Calculated properties

When PbFeTi in #194 is calculated with PET-OMat-S (machine-learned potential) (remark: not the ground state), the volume is 17 Å³/atom.

We ran r2SCAN meta-GGA on AuPt in #166 and found that its volume is 16 Å³/atom.

We ran DFT (PBEsol) on NiSrO2 in #123 and found that its volume is 13 Å³/atom. In the lab, NiSrO2 (Cmcm) shows a volume of 14.34 Å³/atom (diffraction).

We ran DFT (PBEsol) on Pd2Ti2ZrHf in #99 and found that its volume is 17 Å³/atom.

When ScAgTeS in #24 is calculated with DFT (PBEsol), the volume is 27 Å³/atom.

We ran optB86b-vdW on Cu3Li in #221 and found that its volume is 12 Å³/atom.

We ran r2SCAN meta-GGA on Y2Si2O7 in #11 and found that its volume is 13 Å³/atom. Experimentally, it has a volume of 12.79 Å³/atom (diffraction).

When Bi4As2Se3 in #164 is calculated with HSE06+D3, the volume is 28 Å³/atom.

We ran r2SCAN meta-GGA on Ni3PdGeSi3 in #146 (+2% [11-20] uniaxial strain) and found that its volume is 12 Å³/atom.

When NbCo6Cu5 in Cmmm is calculated with HSE06 hybrid DFT (remark: doubtful: it relaxed to a cell whose proportions differ from the given one's by over 8%), the volume is 13 Å³/atom.

When BiCuTe3 in #36 is calculated with HSE06 hybrid DFT, the volume is 32 Å³/atom.

We ran DFT (PBEsol) on Mn2Ge in P63/mmc (+1.5% biaxial strain in the (0001) plane) and found that its volume is 12 Å³/atom.